Computed values

[vdW-DF] KGaSe2 (I4/mcm): calculated band gap = 2.23 eV
[DFT-PBEsol] Al2 B1 (P-3m1): calculated band gap = 0.00 eV
[DFT (LDA)] Al2 B1 Ga1 P4 (Pm): calculated band gap = 0.77 eV
[DFT-PBEsol] Gd2Ni2Si5Ge (Amm2): calculated band gap = 0.00 eV
[DFT-HSE06] Al1 Cu2 Sc3 (P4/mmm), on the lattice of Ti3Cu2Al: calculated band gap = 0.00 eV
[GW (G₀W₀@HSE06)] CuHg2AlS4 (I-4): calculated band gap = 1.16 eV
[HSE06+D3(BJ)] Al2C (P63/mmc): calculated band gap = 0.38 eV
[DFT-HSE06] Ba3 In1 O1 (Pm-3m), +3% biaxial strain in the (001) plane: calculated band gap = 0.00 eV
[GW (G₀W₀@HSE06)] Al1 As5 Ga2 In2 (R3m): calculated band gap = 1.07 eV
[HISS] Nb1 Ni3 (Pm-3n): calculated band gap = 0.00 eV
[DSH] As1 Ba4 Br1 Se2 (P2/m): calculated band gap = 1.57 eV
[r2SCAN+rVV10] Ac1 Lu1 Se3 (Cmcm): calculated band gap = 0.92 eV
[MN12-SX] B1 Be2 F2 K1 O3 (R32), -2.25% biaxial strain in the (10-10) plane: calculated band gap = 7.85 eV; vs experimental value: unstrained B1 Be2 F2 K1 O3 (R32): optical gap 8.45 eV (UV absorption edge)
[DFT-HSE06] Ge6 Si1 Sn1 (P3m1): calculated band gap = 0.00 eV
[r2SCAN+D3(BJ)] Bi1 Na1 S1 Se1 (R3m): calculated band gap = 1.66 eV
[mTASK] Al1 Pt1 Ru1 Ti1 (F-43m): calculated band gap = 0.00 eV
[DD-RSH-CAM] Sn1 Te4 Y2 (C2/m): calculated band gap = 0.92 eV
[DFT-HSE06] Cu1 Ga2 Pt4 Y1 (P4/mmm): calculated band gap = 0.00 eV
[DFT-PBEsol] In1 Sb1 Sn1 (P3m1), +0.75% uniaxial strain along [0001]: calculated band gap = 0.00 eV
[DFT-HSE06] B1 In3 N4 (P-43m): calculated band gap = 0.81 eV
[BEEF-vdW] rocksaline MgMoN2, +2% uniaxial strain along [0001]: calculated band gap = 0.91 eV
[DFT-r2SCAN] Au3 Nb1 Se1 Te3 (R3m): calculated band gap = 1.12 eV
[HISS+SOC] Hf1 Ni2 Si2 (I4/mmm): calculated band gap = 0.00 eV
[DFT-HSE06] Al1 As5 In4 (Imm2): calculated band gap = 0.79 eV
[r2SCAN+D4] Al2 In3 N2 P3 (R3m), -1.2% uniaxial strain along [1-100]: calculated band gap = 0.00 eV
[GW (G₀W₀@PBEsol)] half-Heusler lithium zinc nitride: calculated band gap = 1.48 eV; vs experimental value: band gap 1.98 eV (photoacoustic spectroscopy)
[DD-PBE0] Hf1 O8 Si2 Ti1 (C222), -2.25% uniaxial strain along [010]: calculated band gap = 4.78 eV
[DFT-PBEsol] Ge6 S2 Se3 Te1 (P2/m): calculated band gap = 0.00 eV
[evGW0@r2SCAN] SiO2 (C2), -0.8% biaxial strain in the (010) plane: calculated band gap = 9.22 eV; vs experimental value: unstrained SiO2 (phase not stated): band gap 8.8 eV
[DFT-r2SCAN] Li2O (Fm-3m), +0.8% uniaxial strain along [110]: calculated band gap = 5.70 eV; vs experimental value: unstrained Li2O (Fm-3m): band gap 8.0 eV (single crystal)
[DFT-HSE06] Ga1 Si5 (P-6m2): calculated band gap = 0.00 eV
[optB88-vdW] Pt3 Ta5 (Cmmm): calculated band gap = 0.00 eV